Calculated properties

At the LDA level, Ge1 Sb2 Te4 (I-4m2) shows a ΔH_f of 0.02 eV/atom. When Ge1 Sb2 Te4 (layered tetradymite-like, R-3m) is measured, the formation enthalpy is -79.14 kJ/mol (298 K, silver-saturated, extrapolated from 455-505 K, EMF of galvanic cells).
According to PBE, B1 Fe1 (I41/amd) has a ΔH_f of -0.38 eV/atom. In experiments on B1 Fe1 (orthorhombic, Pnma), the formation enthalpy is -71.2 kJ/mol.
According to MACE-MPA-0 (machine-learned potential), σ-Ta2Al has a ΔH_f of -0.25 eV/atom. As measured, it has a formation enthalpy of -34.2 kJ/mol (298 K, Knudsen effusion mass spectrometry).
According to PBE, Ag3 Sb1 Se3 (R3c) has a ΔH_f of -0.13 eV/atom.
At the r²SCAN level, Cd3 Se1 Te2 (Imm2) shows a ΔH_f of -0.62 eV/atom.
At the PBEsol level, Al1 Cu2 O4 Sc1 (P2/m) shows a ΔH_f of -2.25 eV/atom.
According to PBE+U, Co2 O7 Ti2 (Fdd2) has a ΔH_f of -2.40 eV/atom.
At the PET-OMAD-S (machine-learned potential) level, YIn2AlN4 (I-4m2) shows a ΔH_f of -0.58 eV/atom.
At the rev-vdW-DF2 level, ordered WReSe0.5Te3.5 (P3m1) shows a ΔH_f of 0.04 eV/atom.
At the LDA level, ordered Hf0.5Zr0.5N (P4/nmm) (remark: doubtful: it includes the strain energy of another functional's geometry) shows a ΔH_f of -2.42 eV/atom.
According to MACE-MPA-0 (machine-learned potential), Al2 Cl1 Ga2 La3 (Cm) has a ΔH_f of -0.91 eV/atom.
At the PET-OMat-S (machine-learned potential) level, cubic RbPbBr3 (Pm-3m) shows a ΔH_f of -1.38 eV/atom.
At the PBEsol level, Mo1 N1 Sc3 (Pm-3m) shows a ΔH_f of -0.60 eV/atom.
At the LDA level, gamma TiAl shows a ΔH_f of -0.43 eV/atom. As measured, it has a formation enthalpy of -72.7 kJ/mol, or -0.377 eV per atom.
According to PBE, Fe4 In9 La9 Y2 (Cmmm) has a ΔH_f of -0.32 eV/atom.
At the MACE-MPA-0 (machine-learned potential) level, ordered Ca0.5Sr0.5HfO3 (P4/mmm) shows a ΔH_f of -3.46 eV/atom.
According to PET-OMat-S (machine-learned potential), D019 Fe3Ga (P63/mmc) has a ΔH_f of -0.11 eV/atom.
At the PET-OMat-S (machine-learned potential) level, Al3 N4 W1 (P2/m) shows a ΔH_f of -0.71 eV/atom.
At the LDA level, Mo1 Re1 Se4 (P-6m2) (remark: doubtful: it includes the strain energy of another functional's geometry) shows a ΔH_f of -0.40 eV/atom.
At the PBE+U level, B2 Ba1 Co2 O6 (I4/mcm) shows a ΔH_f of -2.38 eV/atom.
According to r²SCAN, Bi1 Nb1 O6 Pb2 (Pmm2) (remark: doubtful: it includes the strain energy of another functional's geometry) has a ΔH_f of -1.78 eV/atom.
At the LDA level, B1 C1 Os1 (P63mc) shows a ΔH_f of 0.49 eV/atom.
According to MACE-MPA-0 (machine-learned potential), Pd1 Te2 (Pa-3) (remark: doubtful: it includes the strain energy of another functional's geometry) has a ΔH_f of -0.33 eV/atom. When Pd1 Te2 (P-3m1) is measured, the formation enthalpy is -75.75 kJ/mol (298.15 K, solution calorimetry).
According to vdW-DF-cx, C1 Ca1 N1 P1 (R3m) (remark: doubtful: it includes the strain energy of another functional's geometry) has a ΔH_f of -0.45 eV/atom.